- Al4CO4 [Cmc21], +1% biaxial strain in the (001) plane: r²SCAN volume 13 Å³ per atom [measured: unstrained Al4CO4 (Cmc21): volume = 12.46 Å³/atom (diffraction)]
- MgZnCdBeSe4 [I-4]: HSE06 volume 23 Å³ per atom
- Ga2Al3N3P2 [R3m], 2.5 GPa: SevenNet-0 (machine-learned potential) volume 14 Å³ per atom
- Al2Se5 [I4/m]: AM05 volume 24 Å³ per atom
- ZrSnS4 [P-3m1], 2 + 2 superlattice: LDA volume 21 Å³ per atom
- ZrAgGa [P63/mmc]: HSE06 volume 18 Å³ per atom
- Sn4PbSe5 [I4/m]: LDA volume 26 Å³ per atom
- BaMgSe2 [Cmcm]: PBEsol volume 29 Å³ per atom
- Ti5Si [Cmmm]: PBEsol (remark: doubtful: it relaxed to a cell whose proportions differ from the given one's by over 8%) volume 16 Å³ per atom
- MgCdZnSe3 [R3m]: HSEsol volume 25 Å³ per atom
- ordered Mg0.25Cd0.25Zn0.5Te [P-42m]: r²SCAN volume 31 Å³ per atom
- NbNi2Ag [P4/mmm]: PBEsol volume 14 Å³ per atom